{"compound": "rhombohedral ordered K0.5Li0.5BiO3", "space_group": "R32", "method": "DFT (LDA)", "volume per atom [Å³ per atom]": 14}
{"compound": "ZrPdSe4", "space_group": "P2/m", "system": "+2.4% uniaxial strain along [001], other dimensions held", "method": "rev-vdW-DF2", "nearest-neighbor distance averaged over all atoms [Å]": 2.602, "smallest first-neighbour distance of selenium [Å]": 2.560, "first-shell Se bond distance (max.) [Å]": 2.700}
{"compound": "hcp Hf", "space_group": "P63/mmc", "system": "+1.5% biaxial strain parallel to (10-10)", "method": "DFT (LDA)", "density of states within about 0.2 eV of the Fermi energy [states/eV per atom]": 0.861, "average band velocity magnitude at EF [10⁵ m/s]": 3.680}
{"compound": "CsLaBi2O7", "space_group": "P4/mmm", "method": "DFT-r2SCAN", "density [g/cm3]": 6.910, "nearest-neighbor distance averaged over all atoms [Å]": 2.233, "a-axis lattice constant [Å]": 4.108, "unit-cell parameter c [Å]": 11.42, "mean distance d_avg of the 5 nearest atoms from the Bi site [Å]": 2.105}
{"compound": "cubic gallium phosphide GaP", "space_group": "F-43m", "system": "lattice parameters set to InP values", "method": "PBE+D3(BJ)", "remark": "without LO-TO splitting", "highest optical phonon frequency at Γ [1/cm]": 278, "observed": "unstrained GaP (zinc blende, F-43m): highest zone-centre phonon = 367.3 cm⁻¹ (300 K, Raman scattering)"}
{"compound": "hexagonal ordered Pt2Sn1.5Si1.5", "space_group": "P-6m2", "method": "DFT-PBE", "heat of formation [eV/atom]": -0.4}
{"compound": "Cd3In2GeO8", "space_group": "Cm", "system": "-3% uniaxial strain along [100]", "method": "DFT (LDA)", "CBM effective mass [m0]": 0.16}
{"compound": "rock-salt HfC", "space_group": "Fm-3m", "system": "+1% biaxial strain in the (110) plane, other dimensions held", "method": "optB88-vdW", "density of states within about 0.2 eV of the Fermi energy [states/eV per atom]": 0.141, "E(ε) − E(0) [meV per atom]": 4.516, "avg. in-plane stress (+ = tension) [GPa]": 5.594}